Calculated properties

When Cs2W3Mo3Te3Se3 (P-6, hexagonal) (temperature: 300) is calculated with Boltzmann equation in r2SCAN+rVV10, the mean lattice thermal conductivity in r2SCAN with dispersion forces at 300 K is 1.78 W/(m K), the lattice thermal conductivity in its worst direction at 300 K by the Boltzmann equation in r2SCAN is 0.41 W/(m K), the ratio of the best direction's lattice thermal conductivity to the worst's at 300 K by the Boltzmann equation in r2SCAN is 10.94, the mean width of the phonons, as a share of their frequency, at 300 K by the Boltzmann equation in r2SCAN is 1.34 % and the share of the lattice thermal conductivity that is tunnelling between modes at 300 K by the Boltzmann equation in r2SCAN is 4.16 %.
We ran Boltzmann equation in r2SCAN+rVV10 on TlCu3In6GeSe13 (R3) (temperature: 300) and found that its mean lattice thermal conductivity in r2SCAN with dispersion forces at 300 K is 0.30 W/(m K), its lattice thermal conductivity in its worst direction at 300 K by the Boltzmann equation in r2SCAN is 0.29 W/(m K), its ratio of the best direction's lattice thermal conductivity to the worst's at 300 K by the Boltzmann equation in r2SCAN is 1.09, its mean width of the phonons, as a share of their frequency, at 300 K by the Boltzmann equation in r2SCAN is 5.60 % and its share of the lattice thermal conductivity that is tunnelling between modes at 300 K by the Boltzmann equation in r2SCAN is 56.00 %.
We ran Boltzmann equation in r2SCAN+rVV10 on Zr2Co2SnTe (I-42d) (temperature: 300) and found that its mean lattice thermal conductivity in r2SCAN with dispersion forces at 300 K is 19.4 W/(m K), its lattice thermal conductivity in its worst direction at 300 K by the Boltzmann equation in r2SCAN is 17.49 W/(m K), its ratio of the best direction's lattice thermal conductivity to the worst's at 300 K by the Boltzmann equation in r2SCAN is 1.17, its mean width of the phonons, as a share of their frequency, at 300 K by the Boltzmann equation in r2SCAN is 0.47 % and its share of the lattice thermal conductivity that is tunnelling between modes at 300 K by the Boltzmann equation in r2SCAN is 3.84 %.
When wurtzite AlSb (P63mc) (temperature: 300) is calculated with Boltzmann equation in r2SCAN+rVV10, the mean lattice thermal conductivity in r2SCAN with dispersion forces at 300 K is 45.5 W/(m K), the lattice thermal conductivity in its worst direction at 300 K by the Boltzmann equation in r2SCAN is 44.17 W/(m K), the ratio of the best direction's lattice thermal conductivity to the worst's at 300 K by the Boltzmann equation in r2SCAN is 1.04, the mean width of the phonons, as a share of their frequency, at 300 K by the Boltzmann equation in r2SCAN is 0.20 % and the share of the lattice thermal conductivity that is tunnelling between modes at 300 K by the Boltzmann equation in r2SCAN is 0.04 %. When AlSb (zincblende, F-43m) is measured, the thermal conductivity is 0.56 W/(cm K) (300 K).
We ran Boltzmann equation in r2SCAN+rVV10 on Sc2O2Se (P-3m1, trigonal) (temperature: 300) and found that its mean lattice thermal conductivity in r2SCAN with dispersion forces at 300 K is 13.6 W/(m K), its lattice thermal conductivity in its worst direction at 300 K by the Boltzmann equation in r2SCAN is 11.98 W/(m K), its ratio of the best direction's lattice thermal conductivity to the worst's at 300 K by the Boltzmann equation in r2SCAN is 1.20, its mean width of the phonons, as a share of their frequency, at 300 K by the Boltzmann equation in r2SCAN is 1.29 % and its share of the lattice thermal conductivity that is tunnelling between modes at 300 K by the Boltzmann equation in r2SCAN is 1.05 %.
We ran Boltzmann equation in r2SCAN+rVV10 on BeGa2SnN4 (I-42m, tetragonal) (temperature: 300) and found that its mean lattice thermal conductivity in r2SCAN with dispersion forces at 300 K is 53.0 W/(m K), its lattice thermal conductivity in its worst direction at 300 K by the Boltzmann equation in r2SCAN is 45.67 W/(m K), its ratio of the best direction's lattice thermal conductivity to the worst's at 300 K by the Boltzmann equation in r2SCAN is 1.24, its mean width of the phonons, as a share of their frequency, at 300 K by the Boltzmann equation in r2SCAN is 0.35 % and its share of the lattice thermal conductivity that is tunnelling between modes at 300 K by the Boltzmann equation in r2SCAN is 0.28 %.
We ran Boltzmann equation in r2SCAN+rVV10 on Be6Al4Si8C11N4 (P3m1, trigonal) (temperature: 300) and found that its mean lattice thermal conductivity in r2SCAN with dispersion forces at 300 K is 117.6 W/(m K), its mean width of the phonons, as a share of their frequency, at 300 K by the Boltzmann equation in r2SCAN is 0.32 % and its share of the lattice thermal conductivity that is tunnelling between modes at 300 K by the Boltzmann equation in r2SCAN is 0.51 %.
When anti-La2O3-type Mg3Sb2 (temperature: 300) is calculated with Boltzmann equation in r2SCAN+rVV10, the mean lattice thermal conductivity in r2SCAN with dispersion forces at 300 K is 1.57 W/(m K), the lattice thermal conductivity in its worst direction at 300 K by the Boltzmann equation in r2SCAN is 1.55 W/(m K), the ratio of the best direction's lattice thermal conductivity to the worst's at 300 K by the Boltzmann equation in r2SCAN is 1.03, the mean width of the phonons, as a share of their frequency, at 300 K by the Boltzmann equation in r2SCAN is 6.00 % and the share of the lattice thermal conductivity that is tunnelling between modes at 300 K by the Boltzmann equation in r2SCAN is 9.00 %. As measured, it has a thermal conductivity of 1.4 W/(m K) (300 K, lattice part, p-type, approximate).
We ran Boltzmann equation in r2SCAN+rVV10 on gallium arsenide (temperature: 300) and found that its mean lattice thermal conductivity in r2SCAN with dispersion forces at 300 K is 45.9 W/(m K), its lattice thermal conductivity in its worst direction at 300 K by the Boltzmann equation in r2SCAN is 45.92 W/(m K), its ratio of the best direction's lattice thermal conductivity to the worst's at 300 K by the Boltzmann equation in r2SCAN is 1.00, its mean width of the phonons, as a share of their frequency, at 300 K by the Boltzmann equation in r2SCAN is 0.52 % and its share of the lattice thermal conductivity that is tunnelling between modes at 300 K by the Boltzmann equation in r2SCAN is 0.32 %. Experiment gives it a thermal conductivity of 46 W/(m K) (typical value).
We ran Boltzmann equation in r2SCAN+rVV10 on alpha-cadmium diphosphide (temperature: 300) and found that its mean lattice thermal conductivity in r2SCAN with dispersion forces at 300 K is 9 W/(m K), its lattice thermal conductivity in its worst direction at 300 K by the Boltzmann equation in r2SCAN is 8.48 W/(m K), its ratio of the best direction's lattice thermal conductivity to the worst's at 300 K by the Boltzmann equation in r2SCAN is 1.14, its mean width of the phonons, as a share of their frequency, at 300 K by the Boltzmann equation in r2SCAN is 1.00 % and its share of the lattice thermal conductivity that is tunnelling between modes at 300 K by the Boltzmann equation in r2SCAN is 1.00 %. In the lab, CdP2 (P43212) shows a thermal conductivity of 15 W/(m K) (single crystal, 300 K).
When ordered InAs0.2P0.8 (I-4, tetragonal) (temperature: 300) is calculated with Boltzmann equation in r2SCAN+rVV10, the mean lattice thermal conductivity in r2SCAN with dispersion forces at 300 K is 39.1 W/(m K), the lattice thermal conductivity in its worst direction at 300 K by the Boltzmann equation in r2SCAN is 36.51 W/(m K), the ratio of the best direction's lattice thermal conductivity to the worst's at 300 K by the Boltzmann equation in r2SCAN is 1.11, the mean width of the phonons, as a share of their frequency, at 300 K by the Boltzmann equation in r2SCAN is 0.58 % and the share of the lattice thermal conductivity that is tunnelling between modes at 300 K by the Boltzmann equation in r2SCAN is 0.28 %.
When Cd2AsI (I-42d, tetragonal) (temperature: 300) is calculated with Boltzmann equation in r2SCAN+rVV10, the mean lattice thermal conductivity in r2SCAN with dispersion forces at 300 K is 0.69 W/(m K), the lattice thermal conductivity in its worst direction at 300 K by the Boltzmann equation in r2SCAN is 0.67 W/(m K), the ratio of the best direction's lattice thermal conductivity to the worst's at 300 K by the Boltzmann equation in r2SCAN is 1.08, the mean width of the phonons, as a share of their frequency, at 300 K by the Boltzmann equation in r2SCAN is 6.10 % and the share of the lattice thermal conductivity that is tunnelling between modes at 300 K by the Boltzmann equation in r2SCAN is 17.21 %.
When Cs2ZnSnTe4 (C2/c, monoclinic) (temperature: 300) is calculated with Boltzmann equation in r2SCAN+rVV10, the mean lattice thermal conductivity in r2SCAN with dispersion forces at 300 K is 0.26 W/(m K), the lattice thermal conductivity in its worst direction at 300 K by the Boltzmann equation in r2SCAN is 0.20 W/(m K), the ratio of the best direction's lattice thermal conductivity to the worst's at 300 K by the Boltzmann equation in r2SCAN is 1.48, the mean width of the phonons, as a share of their frequency, at 300 K by the Boltzmann equation in r2SCAN is 7.26 % and the share of the lattice thermal conductivity that is tunnelling between modes at 300 K by the Boltzmann equation in r2SCAN is 47.67 %.
When KLiMgSiS4 (I-4, tetragonal) (temperature: 300) is calculated with Boltzmann equation in r2SCAN+rVV10, the mean lattice thermal conductivity in r2SCAN with dispersion forces at 300 K is 2.91 W/(m K), the lattice thermal conductivity in its worst direction at 300 K by the Boltzmann equation in r2SCAN is 1.88 W/(m K), the ratio of the best direction's lattice thermal conductivity to the worst's at 300 K by the Boltzmann equation in r2SCAN is 1.82, the mean width of the phonons, as a share of their frequency, at 300 K by the Boltzmann equation in r2SCAN is 2.20 % and the share of the lattice thermal conductivity that is tunnelling between modes at 300 K by the Boltzmann equation in r2SCAN is 8.00 %.
We ran Boltzmann equation in r2SCAN+rVV10 on ordered In0.25Al0.75Sb (P-43m, cubic) (temperature: 300) and found that its mean lattice thermal conductivity in r2SCAN with dispersion forces at 300 K is 20.9 W/(m K), its lattice thermal conductivity in its worst direction at 300 K by the Boltzmann equation in r2SCAN is 20.92 W/(m K), its ratio of the best direction's lattice thermal conductivity to the worst's at 300 K by the Boltzmann equation in r2SCAN is 1.00, its mean width of the phonons, as a share of their frequency, at 300 K by the Boltzmann equation in r2SCAN is 0.36 % and its share of the lattice thermal conductivity that is tunnelling between modes at 300 K by the Boltzmann equation in r2SCAN is 0.64 %.
We ran Boltzmann equation in r2SCAN+rVV10 on Rb2MgHgCdTe4 (I222, orthorhombic) (temperature: 300) and found that its mean lattice thermal conductivity in r2SCAN with dispersion forces at 300 K is 0.35 W/(m K), its lattice thermal conductivity in its worst direction at 300 K by the Boltzmann equation in r2SCAN is 0.30 W/(m K), its ratio of the best direction's lattice thermal conductivity to the worst's at 300 K by the Boltzmann equation in r2SCAN is 1.28, its mean width of the phonons, as a share of their frequency, at 300 K by the Boltzmann equation in r2SCAN is 5.58 % and its share of the lattice thermal conductivity that is tunnelling between modes at 300 K by the Boltzmann equation in r2SCAN is 29.75 %.